{"compound": "CaAuO2", "space_group": "Cmmm", "method": "MS2", "calculated band gap Eg [eV]": 0.0}
{"compound": "Gd2NiZn3", "space_group": "Pmm2", "method": "DFT (r2SCAN)", "density of states N(E) averaged over approximately EF ± 0.2 eV [states/eV per atom]": 0.691, "DOS spin polarization near EF [%]": 13.26, "maximum site-projected spin moment [Bohr magnetons]": 6.936}
{"compound": "orthorhombic PdPt2Fe8Mn", "space_group": "Amm2, no. 38", "system": "+2.25% [001]/[010] shear strain", "method": "hybrid DFT (HSE06)", "remark": "not the ground state", "calculated band gap Eg [eV]": 0.0}
{"compound": "monoclinic Mg5CaSe6", "space_group": "C2/m, no. 12", "method": "DFT (PBEsol)", "formation enthalpy [eV/atom]": -1.4}
{"compound": "Rb", "space_group": "I4/mmm", "method": "DFT-LDA", "atomic volume [Å³/atom]": 77, "experiment": "Rb (Im-3m): volume = 88.56 Å³/atom (90 K, diffraction)"}
{"compound": "monoclinic In2SrBa2As4", "space_group": "C2/m, no. 12", "system": "biaxial ε∥ = +1.6%, (001) plane", "method": "DFT (r2SCAN)", "calculated band gap Eg [eV]": 0.3}
{"compound": "MoCuO4-III", "space_group": "P-1, no. 2", "system": "biaxial ε∥ = +2%, (001) plane", "method": "DFT (PBEsol)", "calculated band gap Eg [eV]": 0.0}
{"compound": "triclinic PdS6Br2", "space_group": "P-1, no. 2", "system": "uniaxially strained by +1% along [001]", "method": "TASK", "calculated Eg^dir [eV]": 1.385}
{"compound": "NpCuSbO", "space_group": "P4/nmm", "method": "PBEsol+SOC", "magnetic moment [μB/atom]": 0.7}
{"compound": "orthorhombic Mn2LaSi2N", "space_group": "Cmmm, no. 65", "system": "uniaxially strained by +0.5% along [100]", "method": "DFT (PBEsol)", "lattice parameter a [Å]": 5.611, "b-axis length [Å]": 5.586, "c lattice constant [Å]": 5.321, "ρ_calc [g cm⁻³]": 6.352, "mean NN distance [Å]": 2.241, "smallest first-neighbour distance of nitrogen [Å]": 1.979}
{"compound": "Hf2S3Te", "space_group": "P3m1", "system": "on the lattice of Pt2S3Te", "method": "vdW-DF3-opt2", "density of states N(E) averaged over approximately EF ± 0.2 eV [states/eV per atom]": 0.233}
{"compound": "orthorhombic MgCu2Cl4", "space_group": "Aem2, no. 39", "system": "at p = 1.5 GPa", "method": "GFN1-xTB (tight binding)", "remark": "doubtful", "hole eff. mass (directional harmonic avg.) [m0]": 5.254}
{"compound": "cubic CoSrNaH6", "space_group": "F-43m, no. 216", "method": "DFT (PBEsol)", "CBM effective mass [m0]": 0.71}
{"compound": "triclinic C16H22N2O4S", "space_group": "P1, no. 1", "system": "at p = 4 GPa", "method": "HLE17", "hole eff. mass (directional harmonic avg.) [m0]": 0.969}
{"compound": "rhombohedral Zn4Be3S5Se2", "space_group": "R3m, no. 160", "system": "+6.75% [1-100]/[0001] shear strain", "method": "DFT (PBEsol)", "CBM effective mass [m0]": 0.23}
{"compound": "rhombohedral CrCuTe2", "space_group": "R-3m, no. 166", "system": "at p = 2 GPa", "method": "DFT (PBEsol)", "ΔV/V0 [%]": -4.397}
{"compound": "ordered W0.5Mo0.5Te2", "system": "atomically thin sheet", "method": "rSCAN", "work function φ [eV]": 4.7}
{"compound": "B20 RuGe", "system": "uniaxially strained by +1.5% along [001]", "method": "r²SCAN+rVV10", "atomic volume [Å³/atom]": 14}
{"compound": "rhombohedral Sn2TaS6", "space_group": "R-3, no. 148", "method": "r²SCAN+D3(BJ)", "formation enthalpy [eV/atom]": -0.8}
{"compound": "trigonal Sn3Ge2Si7", "space_group": "P3m1, no. 156", "method": "revTPSS", "remark": "doubtful: it includes the strain energy of another functional's geometry", "formation enthalpy [eV/atom]": 0.1}
{"compound": "monoclinic InGeS3", "space_group": "C2/m, no. 12", "method": "HSE06+D3(BJ)", "calculated Eg^dir [eV]": 1.774}
{"compound": "PbNiBiF", "space_group": "P4/nmm", "system": "+1.5% uniaxial strain along [001]", "method": "DFT (PBEsol)", "mean strain normal to the load axis [%]": -0.706}
{"compound": "monoclinic GaIr", "space_group": "P21/c, no. 14", "method": "HSE12s", "density of states N(E) averaged over approximately EF ± 0.2 eV [states/eV per atom]": 0.367}
{"compound": "rhombohedral TaFeNi2O6", "space_group": "R3, no. 146", "method": "DFT (r2SCAN)", "formation enthalpy [eV/atom]": -2.0}
{"compound": "rhombohedral Ga5N3P2", "space_group": "R3m, no. 160", "system": "(0001) biaxial strain, ε∥ = +3%, ε⊥ = 0", "method": "DFT (PBEsol)", "calculated band gap Eg [eV]": 0.0}
{"compound": "RhNiAgAl3", "space_group": "Amm2", "method": "MACE-MPA-0 (machine-learned potential)", "G_Hill [GPa]": 43.31, "Hill-averaged Young's modulus [GPa]": 118.3, "Poisson's ratio from the Hill-averaged bulk and shear moduli": 0.366, "vL (polycrystal) [km/s]": 5.420, "transverse elastic wave velocity in the polycrystal [km/s]": 2.493, "Debye temperature ΘD from the average sound velocity [K]": 347.7}
{"compound": "AgGaS2", "space_group": "R-3m", "system": "+2.25% shear strain between [11-20] and [1-100]", "method": "GW (G0W0 from r²SCAN)", "calculated Eg^dir [eV]": 2.408, "experiment": "unstrained AgGaS2 (chalcopyrite, I-42d): band gap = 2.7 eV (298 K)"}
{"compound": "trigonal ReLi2Br6", "space_group": "P-31m, no. 162", "method": "rVV10", "remark": "not the ground state", "lowest zone-center optical phonon frequency (negative if imaginary) [cm^-1]": 56.28}
{"compound": "tetragonal GaNiSe2", "space_group": "P-4m2, no. 115", "method": "DFT (PBEsol)", "compression modulus [GPa]": 75}
{"compound": "hexagonal CoTiGe", "space_group": "P63/mmc, no. 194", "method": "MACE-MPA-0 (machine-learned potential)", "remark": "without LO-TO splitting", "highest phonon wavenumber at q = 0 (without LO–TO splitting) [cm^-1]": 310}
{"compound": "BaSrRu2O6", "space_group": "Imm2", "method": "DFT (r2SCAN)", "atomic volume [Å³/atom]": 13}
{"compound": "AuCu3-type In3U", "method": "DFT (PBEsol)", "remark": "not the ground state", "compression modulus [GPa]": 79}